DFT results

At the HSE level, cubic Nb3W [Fm-3m] shows an average volume per atom of 17 Å^3/atom.

At the r²SCAN level, trigonal La3LuO6 [P3m1] (at 15 GPa) shows an average volume per atom of 14 Å^3/atom.

At the HSE level, orthorhombic In4AlN5 [Imm2] (+1.2% [010] uniaxial strain) shows an average volume per atom of 14 Å^3/atom.

According to DFT-LDA, orthorhombic titanium trisulfide [Cmcm] (-0.75% biaxial strain parallel to (010)) has an average volume per atom of 17 Å^3/atom. When unstrained TiS3 (P21/m) is measured, the volume is 18.12 Å³/atom (293 K, diffraction).